Simulation summary

When NaO₈Sb₅ [P-1] is calculated with HSE, the calculated minimum vertical gap between the valence and conduction bands is 3.78 eV, the ρ is 5.01 g/cm³ and the ΔE vs. competing phases is 2 meV per atom. In experiments on it, the density is 5.36 g/cm³.
When Be₂GeP₄Sn [I-4] is calculated with HSE, the calculated minimum vertical gap between the valence and conduction bands is 1.82 eV and the calculated band gap in the presence of spin-orbit coupling is 1.57 eV.
When GeO₈Zr₃ [I-42m] is calculated with HSE, the calculated minimum vertical gap between the valence and conduction bands is 5.95 eV.
We ran HSE on GeSc₂Te₄ [C2/m] and found that its calculated minimum vertical gap between the valence and conduction bands is 1.56 eV, its calculated band gap in the presence of spin-orbit coupling is 1.23 eV, its ρ is 5.36 g/cm³ and its ΔE vs. competing phases is 43 meV per atom.
We ran r²SCANh on chalcopyrite AgGaSe₂ and found that its calculated minimum vertical gap between the valence and conduction bands is 1.46 eV, its calculated band gap in the presence of spin-orbit coupling is 1.41 eV, its ρ is 5.62 g/cm³ and its ΔE vs. competing phases is -54 meV per atom. When it is measured, the band gap is 1.8 eV, the band gap is 1.8 eV (chalcopyrite, 298 K) and the density is 5.84 g/cm³ (chalcopyrite, X-ray).
When As₂O₆Pb [P-31m] is calculated with HSE, the calculated minimum vertical gap between the valence and conduction bands is 4.21 eV and the calculated band gap in the presence of spin-orbit coupling is 3.64 eV.
When Li3TaO4 [P2/c] is calculated with HSE, the calculated minimum vertical gap between the valence and conduction bands is 6.30 eV. Experiment gives Li3TaO4 (alloy, Fm-3m) a smallest direct gap of 4.95 eV (diffuse reflectance).
When ordered Cd₀.₅Zn₀.₅S [P-4m2] is calculated with HSE, the calculated minimum vertical gap between the valence and conduction bands is 2.58 eV and the calculated band gap in the presence of spin-orbit coupling is 2.56 eV.
We ran HSE on MgO₆Ru₂ [P4₂/mnm] and found that its calculated minimum vertical gap between the valence and conduction bands is 1.45 eV.
We ran HSE on AlCr₃Mn₂Se₈ [R-3m] and found that its calculated minimum vertical gap between the valence and conduction bands is 1.93 eV.
We ran HSE on SrGd2O4 [Pnma] and found that its calculated minimum vertical gap between the valence and conduction bands is 5.07 eV and its calculated band gap in the presence of spin-orbit coupling is 5.03 eV.
When Cd2Sn2As3P [C2] is calculated with HSE06+D3, the calculated minimum vertical gap between the valence and conduction bands is 0.66 eV, the calculated band gap in the presence of spin-orbit coupling is 0.60 eV, the ρ is 5.64 g/cm³ and the ΔE vs. competing phases is 2 meV per atom.
We ran HSE on Sr4Al6O12Se [I-43m] and found that its calculated minimum vertical gap between the valence and conduction bands is 4.13 eV.
When Ba₂O₈Si₂V [P4bm] is calculated with HSE, the calculated minimum vertical gap between the valence and conduction bands is 4.14 eV.
When (CH7N4)(C3H2O5N5) [P-1] is calculated with HSE, the calculated minimum vertical gap between the valence and conduction bands is 2.66 eV.
When BaTe₂ [I4/mcm] is calculated with HSE, the calculated minimum vertical gap between the valence and conduction bands is 1.95 eV and the calculated band gap in the presence of spin-orbit coupling is 1.06 eV.
When AsGaSZn [Pca2₁] is calculated with HSE06+D3, the calculated minimum vertical gap between the valence and conduction bands is 2.49 eV, the calculated band gap in the presence of spin-orbit coupling is 2.42 eV, the ρ is 4.87 g/cm³ and the ΔE vs. competing phases is 48 meV per atom.
We ran HSEsol on AgBO₄Zn₂ [I-42m] and found that its calculated minimum vertical gap between the valence and conduction bands is 3.07 eV, its calculated band gap in the presence of spin-orbit coupling is 2.03 eV, its ρ is 6.41 g/cm³ and its ΔE vs. competing phases is 47 meV per atom.
When Ca₄N₄Ti [P-1] is calculated with r²SCANh, the calculated minimum vertical gap between the valence and conduction bands is 2.67 eV, the ρ is 3.12 g/cm³ and the ΔE vs. competing phases is -52 meV per atom.
When C₃F₂K₂O₉Pb₃ [P6₃/mmc] is calculated with HSE, the calculated minimum vertical gap between the valence and conduction bands is 5.02 eV.
We ran HSE on As₂In₂Sr [P6₃/mmc] and found that its calculated minimum vertical gap between the valence and conduction bands is 0.20 eV, its calculated band gap in the presence of spin-orbit coupling is 0.18 eV, its ρ is 5.45 g/cm³ and its ΔE vs. competing phases is -51 meV per atom.
We ran HSE06+D3 on Bi₄GeS₇ [P-3m1] and found that its calculated minimum vertical gap between the valence and conduction bands is 1.06 eV, its calculated band gap in the presence of spin-orbit coupling is 0.48 eV, its ρ is 6.60 g/cm³ and its ΔE vs. competing phases is 65 meV per atom.
We ran HSE on ilmenite-type ZnTiO3 [R-3] and found that its calculated minimum vertical gap between the valence and conduction bands is 4.88 eV, its ρ is 5.19 g/cm³ and its ΔE vs. competing phases is 25 meV per atom. In the lab, it shows a band gap of 3.1 eV and a density of 5.16 g/cm³.
We ran HSE on BCl₂CsO₃Zn₂ [R32] and found that its calculated minimum vertical gap between the valence and conduction bands is 5.96 eV, its calculated band gap in the presence of spin-orbit coupling is 5.57 eV, its ρ is 3.11 g/cm³ and its ΔE vs. competing phases is -17 meV per atom.
We ran HSE on CdMg₂Se₅Zn₂ [Imm2] and found that its calculated minimum vertical gap between the valence and conduction bands is 2.46 eV.
When Cl₅Tl₃Zn [I4/mcm] is calculated with HSEsol, the calculated minimum vertical gap between the valence and conduction bands is 4.03 eV, the calculated band gap in the presence of spin-orbit coupling is 3.77 eV, the ρ is 5.76 g/cm³ and the ΔE vs. competing phases is -3 meV per atom.
When AlCuSTe [I2₁2₁2₁] is calculated with HSE, the calculated minimum vertical gap between the valence and conduction bands is 1.85 eV, the calculated band gap in the presence of spin-orbit coupling is 1.73 eV, the ρ is 4.53 g/cm³ and the ΔE vs. competing phases is 66 meV per atom.
We ran HSE on NbO₃Rb [P-1] and found that its calculated minimum vertical gap between the valence and conduction bands is 5.07 eV and its calculated band gap in the presence of spin-orbit coupling is 5.07 eV.
When β-AlNaO₂ is calculated with HSE, the calculated minimum vertical gap between the valence and conduction bands is 5.74 eV.
When pyrochlore Er₂O₇Sn₂ is calculated with r²SCAN (remark: 4f levels left out), the calculated minimum vertical gap between the valence and conduction bands is 3.57 eV.
We ran HSE06+D3 on OS₂Sb₂ [P4/nmm] and found that its calculated minimum vertical gap between the valence and conduction bands is 0.40 eV, its calculated band gap in the presence of spin-orbit coupling is 0.21 eV, its ρ is 5.64 g/cm³ and its ΔE vs. competing phases is 61 meV per atom. In experiments on OS2Sb2 (kermesite, P-1), the density is 4.6 g/cm³ (specific gravity of natural mineral).
When BaFGaO₄Sr₂ [I4/mcm] is calculated with HSE, the calculated minimum vertical gap between the valence and conduction bands is 5.85 eV.